Simulation summary

According to r2SCAN+SOC, Zr substituting for Ag in L12 Pt3Ag [Pm-3m] (1 in 8) has a substitution energy of -4.6 eV.
According to HSE06 hybrid DFT, a sheet of CdCl2-type CoCl2 [R-3m] (3 layers) has a computed band gap of 4.1 eV. When CoCl2 (R-3m) is measured, the band gap is 3.9 eV (film, 1 layer, scanning tunnelling spectroscopy at low temperature).
According to AM05, a substitutional niobium dopant (NbPd) in Pd (1 in 27) (remark: doubtful: it includes the strain energy of another functional's geometry) has a substitution energy of -2.9 eV.
According to DFT (PBEsol), Zn2ZrTi3O10 [Cm, No. 8] (remark: doubtful) has a mean electron effective mass of 2.69 m_e.
At the HSE06 hybrid DFT level, Mg2GeO4 [Fddd] shows a lattice constant a of 6.020 Å, a lattice constant b of 9.609 Å, a lattice constant c of 10.78 Å, a density of 3.946 g/cm³, a mean distance to the nearest neighbour of 1.818 Å and a shortest distance between two atoms of 1.750 Å. When Mg2GeO4 (olivine, Pnma) is measured, the density is 4.029 g/cm³ (single crystal, 298 K).
According to DFT-LDA, a (001)-oriented Zr5Te4 surface [I4/m, No. 87] (5.7 Å film) (remark: doubtful: it includes the strain energy of another functional's geometry) has a surface energy of 1.3 J/m2.
At the r2SCAN meta-GGA level, cadmium at the aluminum position (CdAl) (site 1 of 3) in GaAl3Sb4 [Cc, No. 9] (1 in 12) shows a substitution energy of 0.9 eV.
According to HSE06 hybrid DFT, BaSr8Ca4 [I4/m, No. 87] has a density of states within about 0.4 eV of the Fermi level of 1.018 states/eV per atom.
According to HSEsol+SOC, a neutral Nb-on-W antisite (site 1 of 2) in NbWS4 [R3m] (36-atom cell) has a density of states within about 0.4 eV of the Fermi level of 0.366 states/eV per atom.
According to r2SCAN+SOC, a (110)-oriented Zr2AuAg surface [P4mm, No. 99] (7.4 Å film) has a density of states within about 0.2 eV of the Fermi level of 0.800 states/eV per atom.
According to r2SCAN+SOC, a neutral Sr interstitial in Sr5Pd2Ag [Fmmm] (32-atom cell) has a density of states within about 0.4 eV of the Fermi level of 0.609 states/eV per atom.
At the DFT (PBEsol) level, Zr6Bi2SbO6 [Fmmm] (remark: doubtful: it relaxed to a cell whose proportions differ from the given one's by over 8%) shows a density of states within about 0.4 eV of the Fermi level of 0.322 states/eV per atom and an energy of mixing from Zr2BiO2 and Zr2SbO2 in the I4/mmm structure of 1.269 meV/atom.
At the MACE-MPA-0 (machine-learned potential) level, a neutral copper-on-aluminum antisite (CuAl) (5-fold site) in La2CuZn4Al3 [P-4m2, No. 115] (30-atom cell, from the pure elements) shows a formation energy of 0.5 eV.
According to SevenNet-0+D3(BJ) (machine-learned potential), a neutral titanium-site vacancy (VTi) in NaAu3TiTe4 [P-43m, No. 215] (36-atom cell, from the pure elements) has a formation energy of 2.1 eV.
At the r2SCAN meta-GGA level, β-ZrSi [Cmcm] shows a formation energy of -1.0 eV/atom. In experiments on ZrSi (FeB type, Pnma), the formation enthalpy is -37 kcal/mol, or -0.802 eV/atom (298 K).
According to r2SCAN meta-GGA, Ga substituting for In in InTaO4 [Pnc2] (1 in 4) has a computed widest gap near the Fermi level of 4.072 eV and a computed gap between filled and empty levels of 4.072 eV.